DFT results

GAM predicts that Ba2 La1 Nb1 O6 (space group R-3) (-0.8% biaxial strain parallel to (0001)) has a calculated bandgap of 3.29 eV.
HSE gives TeO3 (space group R-3c) a calculated bandgap of 2.92 eV. Experiment gives it a band gap of 3.25 eV (VF3-type rhombohedral (phase I, beta-TeO3), powder).
DFT-LDA predicts that Ba1 Lu4 O8 Pb1 (space group Amm2) has a calculated bandgap of 2.54 eV.
B3LYP predicts that Al1 Ga1 N2 (space group R3m) ((0001) biaxial strain, ε_∥ = +2%, ε_⊥ = 0) has a calculated bandgap of 4.20 eV.
r²SCAN gives Br4 Li1 Y1 (space group C2/m) a calculated bandgap of 3.56 eV.
MS-B86bl gives Cd1 Ni4 Sc1 (space group F-43m) a calculated bandgap of 0.00 eV.
DFT-LDA gives β-BeO (ε_[110] = +1%, uniaxial) a calculated bandgap of 7.30 eV. Experiment gives unstrained BeO (wurtzite, P63mc) a band gap of 10.6 eV.
HSEsol predicts that tetragonal SiS2 (space group I-42d) (-4.5% uniaxial strain along [001]) has a calculated bandgap of 4.22 eV.
HSE gives Si3 Sn1 (space group R-3m) a calculated bandgap of 0.64 eV.
HSE gives TaWZr2C4 (space group Pmm2) a calculated bandgap of 0.00 eV.
HSE gives Ag1 Li1 Te1 (space group Pnma) a calculated bandgap of 1.57 eV.
r²SCAN gives InGa2Sb3 (space group I-4m2) (remark: doubtful: the gap is so narrow that the bands may be crossed or inverted) a calculated bandgap of 0.12 eV.
PBEsol+SOC predicts that L10 VPt (+3% biaxial strain parallel to (100)) has a calculated bandgap of 0.00 eV.
MS2 predicts that Mo1 P1 (space group P-6m2) ((0001) biaxial strain, ε_∥ = +1.5%, ε_⊥ = 0) has a calculated bandgap of 0.00 eV. Experimentally, unstrained Mo1 P1 (P-6m2) has a band gap of 0 eV (a metal, no gap).
r²SCAN predicts that Ag1 Au1 Ca1 Ge2 (space group I-4m2) has a calculated bandgap of 0.00 eV.
HSE gives Cu1 O6 Sc3 (space group P-1) (+3% biaxial strain parallel to (010)) a calculated bandgap of 1.95 eV.
r²SCAN predicts that Ba3 S1 Te2 (space group I4/mmm) (remark: doubtful: two programs disagree under PBEsol) has a calculated bandgap of 1.96 eV.
HSE predicts that Ni4 Zn1 Zr1 (space group F-43m) (at 2.5 GPa) has a calculated bandgap of 0.00 eV.
HISS gives Ba1 Ni2 O7 Sn2 (space group I4/mmm) (remark: not the ground state) a calculated bandgap of 3.69 eV.
HSE gives alpha-VIr (space group Cmmm) (ε_[100] = -1.5%, uniaxial) a calculated bandgap of 0.00 eV.
HSE gives ZnCu2SnTe3Se (space group Cm) (remark: doubtful) a calculated bandgap of 0.57 eV.
GGA-PBEsol gives Ga3 N1 P2 (space group Imm2) ((001) biaxial strain, ε_∥ = +1.6%, ε_⊥ = 0) a calculated bandgap of 0.23 eV.
HISS+SOC predicts that Bi1 Hf2 Na1 O6 (space group Imm2) (ε_[001] = +1%, uniaxial) has a calculated bandgap of 4.56 eV.
r²SCAN gives CaAlGa3O7 (space group P1) (-1% uniaxial strain along [010]) a calculated bandgap of 3.63 eV.